Computed values

NbW2CN2 (space group P3m1)
functional: PBE
average DOS within approximately ±0.2 eV of the Fermi level: 0.325 states/eV per atom

ordered CsO₃I₀.₅Br₀.₅ (space group Cm)
functional: PBEsol
lowest q = 0 optical phonon frequency ν_opt (minus sign if imaginary): 52.09 cm-1
one-third of the trace of the high-frequency dielectric tensor: 3.338
direction-averaged n(0): 1.827

o-hafnium oxide (space group Pca2₁), +2.4% uniaxial strain along [100]
functional: PET-OMat-S (machine-learned potential)
volume per atom: 11.4 Å³/atom
expt.: unstrained HfO2 (P21/c): volume 11.53 Å³/atom (diffraction)

AlGaNP (space group P3m1)
functional: PBEsol
volume per atom: 15.0 Å³/atom

SiTaTi (space group F4̄3m)
functional: LDA (VWN)
magnetic moment per atom: 0.66 μB per atom

AlFeO₆Sc₂ (space group Fm3̄m)
functional: PET-OMat-S (machine-learned potential)
lowest q = 0 optical phonon frequency ν_opt (minus sign if imaginary): -383.3 cm-1

CaHgOS (space group P6₃mc), +1.6% biaxial strain in the (0001) plane, other dimensions held
functional: r2SCAN
nearest-neighbor distance averaged over all atoms: 2.325 angstrom
shortest bond length from S to its first coordination sphere: 2.609 angstrom
d_max from S to its first coordination shell: 2.609 angstrom

BeLiP (space group P4/nmm), +1% biaxial strain in the (001) plane
functional: PBEsol
energy difference ΔE with respect to the unstrained lattice: 1.325 meV per atom
average in-plane stress (σxx + σyy)/2 (tensile > 0): 1.677 GPa